rocksalt PbTe [Fm-3m, #225] by HSE => calculated smallest direct gap 1.260 eV; vs expt.: smallest direct gap 0.32 eV (rocksalt, 300 K)
rhombohedral BiScAl2O6 [R3, #146] by PET-OMat-S (machine-learned potential) => lowest q = 0 optical phonon frequency ν_opt (minus sign if imaginary) 132.9 cm-1
orthorhombic Ba3ZrTi2O9 [Pmm2, #25], under biaxial strain of +2.4% in the (001) plane by GGA-PBE => atomic volume 14.4 Å³/atom
monoclinic ordered TiGe0.5Si1.5 [C2, #5] by PET-OMat-S (machine-learned potential) => heat of formation -0.50 eV atom⁻¹
orthorhombic In2AlSbAs2 [Imm2, #44] by GGA-PBE => Hill shear modulus 26.33 GPa, E_VRH 66.90 GPa
Cd2ZnTe3 [P3m1] by HSE06@PBE => calculated smallest direct gap 1.491 eV
cubic SrTl [Pm-3m, #221] by GGA-PBEsol => atomic volume 32.5 Å³/atom; vs expt.: volume 32.58 Å³/atom (diffraction)
trigonal GeSSe [P-3m1, #164] by DFT-LDA => atomic volume 20.3 Å³/atom
YAl3O6 [R3] by GGA-PBEsol (remark: doubtful) => harmonic mean of the directional hole effective masses 1.046 m_e
hexagonal EuGe2 [P6/mmm, #191], under biaxial strain of +3% in the (0001) plane by r²SCAN => ⟨vF⟩ 3.306 10⁵ m/s, maximum local spin moment 6.466 μB
MgIn2GeO6 [P-6m2] by MACE-MPA-0 (machine-learned potential) => heat of formation -1.84 eV atom⁻¹
W3MoO12 [Pmm2], +1.6% biaxial strain in the (001) plane by HSE => calculated smallest direct gap 1.399 eV
PbSc2TiO6 [R32], at 3 GPa by LAK => calculated smallest direct gap 2.108 eV
L12 Ni3Pt [Pm-3m] by vdW-DF-C09 => bulk modulus K 240 GPa
hexagonal CdTe, under biaxial strain of +1% in the (0001) plane by GGA-PBEsol => strain energy 1.302 meV/atom, mean biaxial stress (tension positive) 0.715 GPa
TiSiO4 [P2] by MACE-MPA-0 (machine-learned potential) => atomic volume 16.1 Å³/atom
Au3Cu [Pm-3m], +1% uniaxial strain along [001] by r²SCAN+D4 (remark: doubtful) => mean density of states in a window of roughly ±0.2 eV centred on EF 0.315 states/eV per atom
Sn4C3Ge [P3m1] by DFT-LDA => atomic volume 17.7 Å³/atom
Na2Cd3Te4 [P-43m] by DFT-LDA (remark: without LO-TO splitting) => highest phonon wavenumber at q = 0 (without LO–TO splitting) 236 cm-1
tetragonal LiCr2InF8 [I422, #97], under biaxial strain of +1.2% in the (001) plane by GGA-PBE => me* 0.73 m_e
orthorhombic HfSn3O8 [Cmmm, #65], under biaxial strain of -1% in the (001) plane by HSE06@PBE => calculated smallest direct gap 3.424 eV
tetragonal BaPbNb2O6 [P4/mmm, #123] by MACE-MPA-0 (machine-learned potential) => atomic volume 14.2 Å³/atom
Cs2FCl [R-3m], +1.2% biaxial strain in the (0001) plane by SevenNet-0 (machine-learned potential) => atomic volume 36.0 Å³/atom
InGa5N6 [Cm] by WC => atomic volume 12.2 Å³/atom